DFT results

Formula	Space group	Case	Theory	Result	experiment
Nb5CN4	R-3m, rhombohedral	-	DFT-r2SCAN	a-axis lattice constant 3.137 Å; cell parameter along the c axis 38.27 Å; volumetric mass density 8.136 g cm⁻³; ⟨dNN⟩ 2.196 Å; d_min(N–first shell) 2.194 Å; longest N bond length in the first coordination shell 2.283 Å	-
BiNbLi2O6	R3, rhombohedral	under biaxial strain of -0.5% in the (0001) plane	DFT-PBEsol	a-axis lattice constant 5.319 Å; cell parameter along the c axis 14.32 Å; volumetric mass density 5.847 g cm⁻³; ⟨dNN⟩ 2.011 Å; d_min(Bi–first shell) 2.066 Å; longest Bi bond length in the first coordination shell 2.197 Å	-
W3Al	Fm-3m, cubic	-	DFT-PBEsol	a-axis lattice constant 6.265 Å; volumetric mass density 15.63 g cm⁻³; ⟨dNN⟩ 2.713 Å	-
wurtzite aluminum nitride	P63mc, hexagonal	-	DFT (LDA)	a-axis lattice constant 3.094 Å; cell parameter along the c axis 4.954 Å; volumetric mass density 3.314 g cm⁻³; ⟨dNN⟩ 1.880 Å; d_min(Al–first shell) 1.880 Å; longest Al bond length in the first coordination shell 1.892 Å	a = 3.112 Å (wurtzite), density = 3.23 g/cm³ (typical polycrystalline ceramic)
Cr4LuSi2	Pnnm, orthorhombic	-	DFT-PBE	a-axis lattice constant 6.530 Å; cell parameter along the b axis 7.548 Å; cell parameter along the c axis 4.011 Å	-
WMoN2	P-3m1	-	DFT-r2SCAN	a-axis lattice constant 2.847 Å; cell parameter along the c axis 17.21 Å; volumetric mass density 12.70 g cm⁻³; ⟨dNN⟩ 2.171 Å; d_min(N–first shell) 2.163 Å; longest N bond length in the first coordination shell 2.201 Å	-
ordered MoS1.5Se0.5	P3m1, trigonal	uniaxial [1-100] strain of -1.5%	PBE+D3(BJ)	a-axis lattice constant 3.147 Å; cell parameter along the c axis 12.27 Å; volumetric mass density 5.738 g cm⁻³; ⟨dNN⟩ 2.410 Å; d_min(S–first shell) 2.386 Å; longest S bond length in the first coordination shell 2.407 Å	-
AlAuPCl	R3m, rhombohedral	-	PBE+D3(BJ)	a-axis lattice constant 3.668 Å; cell parameter along the c axis 19.76 Å; volumetric mass density 6.281 g cm⁻³; ⟨dNN⟩ 2.501 Å	-
NbPb2ScO6	Pmm2, orthorhombic	under biaxial strain of -3% in the (010) plane	DFT-PBE	a-axis lattice constant 3.886 Å; cell parameter along the b axis 8.260 Å; cell parameter along the c axis 4.350 Å; volumetric mass density 7.709 g cm⁻³; ⟨dNN⟩ 2.036 Å; d_min(Sc–first shell) 1.985 Å	-
C15 yttrium dialuminide	-	-	DFT-r2SCAN	a-axis lattice constant 7.850 Å; volumetric mass density 3.923 g cm⁻³; ⟨dNN⟩ 2.935 Å; d_min(Y–first shell) 3.255 Å; longest Y bond length in the first coordination shell 3.399 Å	a = 7.864 Å (X-ray diffraction), density = 3.933 g/cm³ (X-ray density)
SnAu2InAg	P3m1, trigonal	at 6 GPa	DFT-PBE	a-axis lattice constant 4.544 Å; cell parameter along the c axis 5.864 Å; volumetric mass density 11.64 g cm⁻³; ⟨dNN⟩ 2.742 Å; d_min(Au–first shell) 2.714 Å; longest Au bond length in the first coordination shell 3.320 Å	-
Ga3Nb3N8	Pm	-2% biaxial strain in the (100) plane	DFT-PBE	a-axis lattice constant 8.306 Å; cell parameter along the b axis 3.280 Å; cell parameter along the c axis 8.078 Å; volumetric mass density 5.070 g cm⁻³; ⟨dNN⟩ 1.934 Å; d_min(Ga–first shell) 1.906 Å	-
CuPt-ordered Ga2AsSb	R3m	-	DFT-PBEsol	a-axis lattice constant 4.169 Å; cell parameter along the c axis 20.45 Å; volumetric mass density 5.440 g cm⁻³; ⟨dNN⟩ 2.504 Å	-
Bi2Sb4Se2Te7	C2/m, monoclinic	uniaxial [010] strain of +2.4%	PBE+D3(BJ)	a-axis lattice constant 21.95 Å; cell parameter along the b axis 4.345 Å; cell parameter along the c axis 10.04 Å; volumetric mass density 6.972 g cm⁻³; ⟨dNN⟩ 3.008 Å; d_min(Sb–first shell) 2.966 Å	-
Hf4Sn2SiGeO16	Pmmm	+0.5% uniaxial strain along [010]	DFT-PBE	a-axis lattice constant 6.252 Å; cell parameter along the b axis 6.739 Å; cell parameter along the c axis 6.739 Å; volumetric mass density 7.650 g cm⁻³; ⟨dNN⟩ 1.965 Å; d_min(Si–first shell) 1.844 Å	-
Sc4InN5	R-3m	-	DFT-PBEsol	a-axis lattice constant 3.193 Å; cell parameter along the c axis 38.78 Å; volumetric mass density 5.306 g cm⁻³; ⟨dNN⟩ 2.241 Å	-